Simulation summary

We ran r2SCAN meta-GGA on SrLaAl$_{6}$ (Amm2, #38) and found that its enthalpy of formation is -0.36 eV/atom.
We ran r2SCAN meta-GGA on MgNiGa2 (Cmcm) and found that its enthalpy of formation is -0.34 eV/atom.
We ran r2SCAN meta-GGA on Ca2CuNiN2 (P42/mnm) and found that its calculated density is 4.28 g/cm^3, its formation energy with respect to competing phases is 24 meV per atom, its cohesive energy per atom is 4.40 eV/atom and its D(E$_{F}$) is 0.29 per eV per atom.
When β-alane is calculated with HSE06 hybrid DFT, the calculated bandgap energy is 4.32 eV. Experimentally, AlH3 (R-3c) has an optical gap of 3.72 eV (powder, UV-vis diffuse reflectance absorption edge).